Computed values

crystal	space group	case	theory	remark	result	measured
GaAl5Sb6	P3m1	Si-on-Al substitution (site 1 of 5), site fraction 1/15	DFT (LDA)	doubtful	substitution energy 1.38 eV	-
ordered InSe0.5S0.5	R3m	-	PBE+D3(BJ)	-	mean electron mass 0.11 electron masses	-
3R-NbSe2	R3m	two-dimensional (2D) nanosheet, 2 ML	optB86b-vdW	-	work function 5.73 eV	NbSe2 (P63/mmc): work function 5.9 eV
CdAl2Se4	C2	-	DFT-PBEsol	-	hole mass (harmonic mean over directions) 0.394 m_e	-